Simulation summary

MS-B86bl run on TiIrCo4 (F-43m, No. 216) (remark: doubtful) finished: density of electronic states g(E) within roughly 0.2 eV on either side of the Fermi level = 0.930 states/eV per atom, electron spin polarization in an energy window around EF = -49.91 %, maximum atom-resolved spin moment = 1.651 Bohr magnetons
HSE12 run on Ba2LuRuO6 (Fm-3m, No. 225), initially R-3 (remark: not the ground state) finished: maximum atom-resolved spin moment = 2.194 Bohr magnetons; vs expt.: ordered moment = 2.43 μB (for Ru, with the magnetic form factor of Zr⁺, at 5 K, by neutron diffraction, on a powder)
PBEsol run on Hf3CdHg2Ga6 (C2/m, No. 12) finished: density of electronic states g(E) within roughly 0.4 eV on either side of the Fermi level = 0.331 states/eV per atom
HSE06 run on Ca4ZnSe5 (R-3m, No. 166) finished: calculated VBM–CBM gap = 2.92 eV
r2SCAN run on Pb2ZrO2Se2 (I4/mmm), +2% uniaxial strain along [110] finished: average volume per atom = 20.7 Å³/atom
SCAN+rVV10 run on Mn3FeGe2F12 (C2, No. 5) finished: maximum atom-resolved spin moment = 4.599 Bohr magnetons
SevenNet-l3i5 (machine-learned potential) run on NaYbF3 (Pm-3m, No. 221) finished: heat of formation = -3.49 eV/atom
PBEsol run on Cs2PbHgCl6 (Fm-3m, No. 225), uniaxial [111] strain of -3.6% (remark: doubtful) finished: conduction-band effective mass = 0.27 mₑ
r2SCAN run on MgAg2SnTe4 (C2, No. 5) finished: average volume per atom = 33.6 Å³/atom
SevenNet-l3i5 (machine-learned potential) run on CsKMoOF5 (Imm2), -1% biaxial strain in the (010) plane finished: average volume per atom = 21.2 Å³/atom
r2SCAN run on Cd3LaZr2 (P4/mmm, No. 123) finished: average volume per atom = 23.5 Å³/atom
rMS-RPBEl run on HfVSe2Te2 (P-3m1) finished: electron spin polarization in an energy window around EF = 60.51 %, maximum atom-resolved spin moment = 1.609 Bohr magnetons
vdW-DF3-opt2 run on ZnSiSbP (I212121, No. 24) finished: calculated VBM–CBM gap = 0.40 eV
r2SCAN run on Zr5CdPb3 (P63/mcm, No. 193), biaxially strained by +1% in the (0001) plane finished: unit-cell parameter a = 8.967 Å, unit cell dimension c = 5.969 Å, ρ = 9.509 g cm⁻³, avg. NN distance rNN = 2.980 Å, shortest Cd–neighbor distance in the first coordination shell = 2.928 Å, distance from cadmium to the furthest atom in its first coordination sphere = 2.984 Å
HSE06+D3 run on tetradecafluoropentacene (P21/c, No. 14), biaxially strained by -3% in the (010) plane finished: calculated VBM–CBM gap = 1.28 eV; vs expt.: C22F14 (P21/c): band gap = 2.5 eV (film, 10 nm)
PBEsol run on Ag2FeSiS4 (Pc, No. 7), 90° spin-spiral state finished: density of electronic states g(E) within roughly 0.4 eV on either side of the Fermi level = 0.330 states/eV per atom, maximum atom-resolved spin moment = 3.094 Bohr magnetons, total energy with respect to the ferromagnetically initialised state = -11.94 meV per Fe atom